Simulation summary

PBEsol gives MnNiAl2 (space group P4/mmm, #123) (remark: without LO-TO splitting) a top zone-centre optical mode of 343 cm^-1.
PBEsol predicts that RbCuAg2Se2 (space group C2/m, #12) has an average electron effective mass of 0.40 m0.
PBEsol predicts that Ga5NAs3Bi (space group R3m, #160) has a N(E) within ~0.2 eV of E_F of 0.111 states/eV per atom.
r²SCAN+D3(BJ) predicts that Sr3Ga (space group P4/mmm, #123) has a N(E) within ~0.2 eV of E_F of 0.858 states/eV per atom.
LAK predicts that AlB2N2As (space group Fmm2, #42) (remark: doubtful: it includes the strain energy of another functional's geometry) has a ΔH_f of -0.55 eV atom⁻¹.
PBEsol predicts that MoPO5 (space group C2/c, #15) has a maximum local spin moment of 0.852 μB.
HSE06 predicts that BeTiIrAl (space group F-43m) has a bulk modulus B_0 of 197 GPa.
TASK predicts that NiPt (space group Amm2, #38) has a N(E) within ~0.2 eV of E_F of 1.366 states/eV per atom, a spin polarization near E_F of -80.34 % and a maximum local spin moment of 0.974 μB. Measurements on Ni0.5Pt0.5 (alloy, Fm-3m) find an ordered moment of 0.28 μB (for Ni, magnetic diffuse neutron scattering).
r2SCAN gives Cs2RhF5 (space group P4/mmm) a magnetic moment of 0.00 μB per atom.
r2SCAN predicts that SnGe5SeTe5 (space group Cm) (-3% uniaxial strain along [001]) has a mean atomic volume of 28.1 Å3/atom.
HSEsol predicts that Fe7SnAl4 (space group P-3m1) has a N(E) within ~0.4 eV of E_F of 0.302 states/eV per atom, a spin polarization near E_F of -42.51 % and a maximum local spin moment of 2.977 μB.
v2-sregTM predicts that Ca4HfZr3S12 (space group Pm) has a theoretical bandgap of 0.85 eV.